triclinic Ag₂SnSiTe₄ (space group P1, #1), +4.5% uniaxial strain along [010]; HSE06; calculated smallest direct gap 0.674 eV
PbZn2SnS4 (space group Pmmm); revTPSS; density of states within about 0.2 eV of the Fermi level 0.199 states/eV per atom
tetragonal CuInTe₂ (copper indium ditelluride) (space group I4̄2d, #122); HSE06; volume 31 Å³ per atom [observed: volume = 29.33 Å³/atom (diffraction)]
tetragonal ScNbP₂ (space group P4/mmm, #123); OFR2; volume 17 Å³ per atom
Mg7Cd (space group P-6m2); r2SCAN; density 2.680 g/cm³; mean distance to the nearest neighbour 3.129 Å; lattice constant a 6.293 Å; lattice constant c 5.105 Å; mean distance from the Cd site to its 12 nearest neighbours 3.138 Å
hexagonal CdNi₅ (space group P6̄2m, #189); PBEsol; volume 12 Å³ per atom
orthorhombic Sr₄AuIn₃ (space group Pmm2, #25); r2SCAN; energy of formation -0.6 eV per atom
rhombohedral FeMn₂TiO₆ (space group R3, #146); PBEsol; lowest optical phonon at the zone centre (negative if imaginary) 168.0 cm⁻¹
Ba3Sr3Pb2SbGe3 (space group C2); MS-B86bl; density of states within about 0.4 eV of the Fermi level 0.517 states/eV per atom
orthorhombic TaCu₂ (space group Fmmm, #69); MACE-MPA-0 (machine-learned potential); bulk modulus 151 GPa
tetragonal BaSr₃Zr₄O₁₂ (space group P4̄2m, #111), -0.5% biaxial strain in the (001) plane; PBEsol (remark: doubtful); hole mass (harmonic mean over directions) 4.107 m_e
tetragonal CO₂ (carbon dioxide) (space group P4₂/mnm, #136); PBEsol+D3; shear modulus (Hill average) 6.55 GPa; Young's modulus (Hill average) 16.72 GPa; Poisson's ratio (Hill average) 0.277 [observed: CO2 (Pa-3): Poisson's ratio = 0.26 (80 K); CO2 (solid, Pa-3): Young's modulus = 13.12 GPa (80 K)]
AgAu2Al3In (space group Amm2); PBEsol; volume 18 Å³ per atom
WTi8 (space group I4/mmm); PET-OMat-S (machine-learned potential); volume 17 Å³ per atom
monoclinic LiLu₂NbO₆ (space group P2₁/c, #14); r2SCAN (remark: doubtful); hole mass (harmonic mean over directions) 2.793 m_e
rhombohedral SrB₂S₄ (space group R3̄, #148), +2% biaxial strain in the (0001) plane; r2SCAN; volume 23 Å³ per atom [observed: unstrained SrB2S4 (R-3): volume = 21.93 Å³/atom (diffraction)]
orthorhombic CuCoSnSe₄ (space group Imma, #74), on the lattice of CuCoSnS4; PET-OMat-S (machine-learned potential); bulk modulus 144 GPa
Rb2NiPbO4 (space group P2/m); PBEsol; largest spin moment on one atom 1.543 μB
WTeO6 (space group P-3); HSE06 (remark: doubtful: it includes the strain energy of another functional's geometry); energy relative to the R-3 order 1.553 meV/atom
orthorhombic BaAgCuSe₂ (space group Cmme, #67); HSE06; calculated smallest direct gap 2.277 eV; hole mass (harmonic mean over directions) 0.484 m_e
cubic Rb₂CuTlF₆ (space group Fm3̄m, #225); MS1; net moment 0.0 μB per atom
cubic MnCu₃Te₄ (space group P4̄3m, #215); mBEEF; density of states within about 0.2 eV of the Fermi level 0.532 states/eV per atom; spin polarisation near the Fermi level 10.59 %; largest spin moment on one atom 3.644 μB
rhombohedral Zr₅Zn₂C₃ (space group R3̄m, #166); r2SCAN; volume 16 Å³ per atom
tetragonal Nb₂VN₃ (space group I4/mmm, #139); PET-OMat-S (machine-learned potential); energy of formation -0.9 eV per atom
Sc2Co4SnGe (space group P4/nmm); r2SCAN; bulk modulus 152 GPa
hexagonal Ta₂WMoSe₈ (space group P6̄m2, #187); LDA; density of states within about 0.4 eV of the Fermi level 0.358 states/eV per atom
Cd4ZnS4Te (space group Imm2); Stillinger-Weber (force field); lowest optical phonon at the zone centre (negative if imaginary) 48.19 cm⁻¹
rhombohedral Mn₂Cr₃AlS₈ (space group R3̄m, #166); HSE06; calculated band gap 1.9 eV
trigonal GaAl₂N₃ (space group P3m1, #156); WC (remark: doubtful); mean electron mass 0.25 electron masses
Mn7In2O6 (space group C2/m); vdW-DF-C09; density of states within about 0.4 eV of the Fermi level 0.562 states/eV per atom; spin polarisation near the Fermi level 12.05 %; largest spin moment on one atom 4.048 μB
tetragonal Ir₄HgAl₃ (space group P4/mmm, #123); LDA; density of states within about 0.2 eV of the Fermi level 0.253 states/eV per atom
ZrHfSnSe6 (space group P3m1); rev-vdW-DF2; bulk modulus 33 GPa